Au₂Cs₂Te₅Se [C2] | PBEsol (remark: doubtful) | mean high-frequency relative permittivity 15.00 | directionally averaged long-wavelength refractive index 3.873
Li4SrAs2 [R-3m] | LDA | harmonic average of the effective mass of holes over crystal directions 0.335 m_e
BaB2GeO6 [R-3] | PBEsol | directionally averaged long-wavelength refractive index 1.827 | optical anisotropy Δn (ne − no) -0.111
InY₃N [Pm3̄m] | AM05+U (remark: without LO-TO splitting) | highest phonon wavenumber at q = 0 (without LO–TO splitting) 414 cm^-1
AuMoZr₂ [Fm3̄m], biaxially strained by +2% in the (001) plane | r2SCAN | average volume per atom 19 Å³/atom
KCsAsF₆ [P3m1] | PBEsol (remark: doubtful) | c-axis length 5.333 Å
Mg₂OS [Pmmn], at 2 GPa | PBEsol | min. optical phonon freq. at Γ (imag. as negative) 121.0 cm^-1 | κl,avg (300 K) 10.11 W/(m·K) | mean phonon thermal conductivity κph at room temperature, excluding phonon-isotope scattering 10.46 W/(m·K)
chalcopyrite TlCuTe₂, biaxially strained by -1.5% in the (001) plane | rev-vdW-DF2 | density of states within about 0.2 eV of the Fermi energy 0.123 states/eV per atom
Al₂Li₂SeS₃ [C2] | optB88-vdW+U | calculated energy band gap 3.4 eV
Sr2PdPtO6 [P312] | PBEsol | ΔHf -1.6 eV per atom
In2Ga2AlAs2P3 [Cm] | r2SCAN | ΔHf -0.5 eV per atom
HgRbCsTe [F4̄3m] | PBEsol | bulk elastic modulus 15 GPa
Pt2PdGe [Fmmm] | r2SCAN (remark: doubtful: the average over energy may be far from the value at the Fermi level itself, and can even change the other way) | density of states within about 0.2 eV of the Fermi energy 0.202 states/eV per atom
AlGaYAs₃ [C222₁] | HSE06 | average volume per atom 26 Å³/atom
LaScCu2O2Te2 [P4mm] | MACE-MPA-0 (machine-learned potential) | average volume per atom 19 Å³/atom
wurtzite aluminum nitride [P6₃mc], [0001]–[11̄00] shear strain: +1.5% | MS1 | ΔE vs. the undeformed cell 0.875 meV per atom | τ 1.809 GPa
SnCdCs₂Cl₆ [Fm3̄m] | PET-OMat-S (machine-learned potential) | polycrystalline longitudinal elastic wave velocity vl 3.437 km/s | shear sound speed (polycrystalline) 1.809 km/s | ΘD (elastic) 187.9 K
PdRb₂F₃Br [Amm2] | PET-MAD-S 1.6+D3(BJ) (machine-learned potential) (remark: doubtful: it relaxed to a cell whose proportions differ from the given one's by over 8%) | ΔHf -2.2 eV per atom
Hf₂PbSrS₄O₂ [Imm2] | PBEsol | harmonic average of the effective mass of holes over crystal directions 0.661 m_e | Hill shear modulus 35.05 GPa | modulus of elasticity (Hill average) 91.66 GPa | maximum phonon frequency at Γ (simulation cell) 727.0 cm^-1 | polycrystalline Poisson's ratio ν (Hill average) 0.307 | polycrystalline longitudinal elastic wave velocity vl 4.343 km/s
CPb₃ [P3m1] | GAM | average volume per atom 30 Å³/atom
In₂RhY [Cmcm], biaxially strained by -0.8% in the (100) plane | CHGNet 0.3.0 (machine-learned potential) (remark: without LO-TO splitting) | highest phonon wavenumber at q = 0 (without LO–TO splitting) 127 cm^-1
CoAsO₄ [C2/m], ε_biax = +2.4% in the (100) plane, all other strains zero | HISS | calculated Eg^dir 5.182 eV
SnCd₂S₃ [Immm] | PBEsol | density of states within about 0.4 eV of the Fermi energy 0.127 states/eV per atom | Hill shear modulus 32.02 GPa | modulus of elasticity (Hill average) 83.77 GPa | maximum phonon frequency at Γ (simulation cell) 243.9 cm^-1 | polycrystalline Poisson's ratio ν (Hill average) 0.308 | polycrystalline longitudinal elastic wave velocity vl 4.460 km/s
AgScMg₂ [P4mm] | HSE06 | calculated energy band gap 0.0 eV
33R-silicon carbide, biaxially strained by +3% in the (0001) plane | PBEsol | ΔE vs. the undeformed cell 32.37 meV per atom | average in-plane stress (tensile positive) 15.77 GPa
LiCa2NSe [P4/mmm] | HSE06 | calculated Eg^dir 1.872 eV
Cs3Au2I [Immm] | r2SCAN | average volume per atom 52 Å³/atom
LiSnBr3 [P21/m] | PBEsol | ΔHf -1.2 eV per atom
cobalt monosilicide [Immm], [010]–[001] shear strain: +1.12% | r2SCAN (remark: without LO-TO splitting) | highest phonon wavenumber at q = 0 (without LO–TO splitting) 533 cm^-1 [experiment: unstrained CoSi (B20 cubic, P213): highest zone-centre phonon = 423.4 cm⁻¹ (single crystal, 40 K, inelastic neutron scattering)]
Bi3GaSe6 [R3m] | r2SCAN+D3(BJ) | average volume per atom 27 Å³/atom
NiYGe₂ [Amm2] | vdW-DF3-opt1 | average volume per atom 20 Å³/atom
CaFeOS [Cmc21] | HSE06 | average volume per atom 17 Å³/atom [experiment: CaFeOS (P63mc): volume = 17.29 Å³/atom (293 K, diffraction)]